compound	symmetry	case	functional	remark	cell volume per atom [Å3/atom]	measured
PtLaGeSi	Cmcm, no. 63	-	PBEsol	-	19.9	-
AgCl₃	R-3m, no. 166	-	MS0	-	27.0	-
Al₅CoTa	P4/mmm, no. 123	-	r²SCAN	-	15.1	-
AgBa₄P	P2/m, no. 10	-	SG4	-	48.2	-
Hf4C2AsS	P-6m2	+0.5% uniaxial strain along [0001]	PET-OMat-S (machine-learned potential)	-	15.4	-
CsCl-type BaO	Pm-3m	-	revTPSS	-	18.0	-
C₄H₉PO₄S	Pc, no. 7	-	SevenNet-l3i5+D3(BJ) (machine-learned potential)	-	10.3	-
InScN₂	R-3m, no. 166	-	PET-MAD-S 1.6 (machine-learned potential)	-	11.9	-
CuLi₂Cl₃	I4/mmm, no. 139	-	MACE-MPA-0 (machine-learned potential)	-	17.1	-
Ga₂MgTe₄	I422, no. 97	4 GPa	PBEsol	-	25.9	-
Ni₂CoFe	Imm2, no. 44	-	PBEsol	-	10.6	-
SrCaTi2O6	Pmn21	-	PBEsol	-	11.5	-
Re₃Ta₅	P4/mmm, no. 123	-	PET-OMat-S (machine-learned potential)	-	16.9	-
BSb	P4₂/mnm, no. 136	-	PBEsol	-	18.9	-
Cr₂MoGe	Ama2, no. 40	6 GPa	PBEsol	-	12.5	-
AsF₄	P1, no. 1	-	rev-vdW-DF2	-	14.1	-
3R-InCuO₂	-	-1% axial strain in the [1-100] direction	LDA	-	13.3	unstrained InCuO2 (R-3m): volume = 13.60 Å³/atom (diffraction)
XeC₂O₄F₂	C2/m, no. 12	-	rVV10	-	16.8	-
AlCuTi₂	Pmmm, no. 47	12 GPa	r²SCAN	-	13.9	-
Cu₆Co₃TiZr₂	Fmmm, no. 69	-	EAM (force field)	doubtful: it relaxed to a cell whose proportions differ from the given one's by over 8%	13.3	-
Pb₂ZnMg₃S₄Se₂	P1, no. 1	-	r²SCAN	-	26.4	-
CaCu5-type Co₅Y	-	-	PBEsol	-	13.1	volume = 14.02 Å³/atom (diffraction)
GaV₃N	Cmcm, no. 63	-	r²SCAN	-	11.7	-
SnNb	I4/mmm, no. 139	+1.6% axial strain in the [001] direction	PBEsol	-	22.2	-